DFT results

At the r2SCAN meta-GGA level, CaPtSe₆ [P-1] (on the lattice of BaPtSe6) (remark: without LO-TO splitting) shows a top zone-centre optical mode of 257 cm^-1.
At the HSEsol level, TaVMoRu [P4mm] (remark: without LO-TO splitting) shows a top zone-centre optical mode of 341 cm^-1.
At the r2SCAN meta-GGA level, Ba2Hg3Ga [Pmm2] (remark: without LO-TO splitting) shows a top zone-centre optical mode of 137 cm^-1.
At the GAM level, zinc-blende indium(III) antimonide (remark: without LO-TO splitting) shows a top zone-centre optical mode of 154 cm^-1. In experiments on InSb (F-43m), the highest zone-centre phonon is 179.5 cm⁻¹ (300 K, THz-TDS and far-FTIR reflectivity).
According to rVV10, TlSiS₃ [P-31m] (+1% biaxial strain in the (0001) plane) (remark: without LO-TO splitting) has a top zone-centre optical mode of 484 cm^-1.
According to HSE06 hybrid DFT, BeCdGe2As4 [I-4] (remark: without LO-TO splitting) has a top zone-centre optical mode of 480 cm^-1.
According to r2SCAN meta-GGA, Na₂InGaH₄ [Amm2] (remark: without LO-TO splitting) has a top zone-centre optical mode of 1671 cm^-1.
At the DFT (PBEsol) level, Ba₃SrNb₂O₉ [P-3m1] (+3% uniaxial strain along [11-20], other dimensions held) (remark: without LO-TO splitting) shows a top zone-centre optical mode of 803 cm^-1.
According to optB88-vdW, antiperovskite Ca₃SnO [Pm-3m] (+0.75% biaxial strain in the (111) plane) (remark: without LO-TO splitting) has a top zone-centre optical mode of 296 cm^-1.
At the HSE06 hybrid DFT level, Rh3In [Pm-3m] (on the lattice of Pt3In) (remark: without LO-TO splitting) shows a top zone-centre optical mode of 185 cm^-1.
According to DFT (PBEsol), HfMoSi₂C₄ [P3m1] (-1% biaxial strain in the (0001) plane) (remark: without LO-TO splitting) has a top zone-centre optical mode of 883 cm^-1.
At the r2SCAN meta-GGA level, TiCuAl [Imma] (remark: without LO-TO splitting) shows a top zone-centre optical mode of 498 cm^-1.
At the DFT (PBEsol) level, SnGeSi6 [Pmm2] (at 3 GPa) (remark: without LO-TO splitting) shows a top zone-centre optical mode of 497 cm^-1.
According to DFT (PBEsol), RbNaMgO2 [C2/c] (+3% biaxial strain in the (001) plane) (remark: without LO-TO splitting) has a top zone-centre optical mode of 526 cm^-1.
At the HSE06 hybrid DFT level, CuScSe₂ [P3m1] (remark: without LO-TO splitting) shows a top zone-centre optical mode of 344 cm^-1.
According to PET-OMAD-S (machine-learned potential), CsRbSn2O3 [R-3m] (remark: without LO-TO splitting) has a top zone-centre optical mode of 662 cm^-1.
At the DFT (PBEsol) level, Ga₂Al₂PAs₃ [Fmm2] (remark: without LO-TO splitting) shows a top zone-centre optical mode of 411 cm^-1.
According to MACE-MPA-0 (machine-learned potential), Ti₂Ni₃ [C2/m] (remark: without LO-TO splitting) has a top zone-centre optical mode of 236 cm^-1.
According to MACE-MPA-0 (machine-learned potential), AuAlO₂ [Pna2₁] (remark: without LO-TO splitting) has a top zone-centre optical mode of 784 cm^-1.
At the DFT (PBEsol) level, ScRh2Ni [P4/mmm] (remark: without LO-TO splitting) shows a top zone-centre optical mode of 267 cm^-1.
According to DFT (PBEsol), MgCdO2 [I-42d] (remark: without LO-TO splitting) has a top zone-centre optical mode of 546 cm^-1.
According to HSE06 hybrid DFT, MgCdSTe [P3m1] (+0.5% uniaxial strain along [0001]) (remark: without LO-TO splitting) has a top zone-centre optical mode of 342 cm^-1.
At the DFT-LDA level, AlSn₃Cu₂ [Fmm2] (-3.6% uniaxial strain along [010]) (remark: without LO-TO splitting) shows a top zone-centre optical mode of 204 cm^-1.
According to SevenNet-l3i5 (machine-learned potential), Mg₃BAsO₃ [P6₃/mmc] (remark: without LO-TO splitting) has a top zone-centre optical mode of 1254 cm^-1.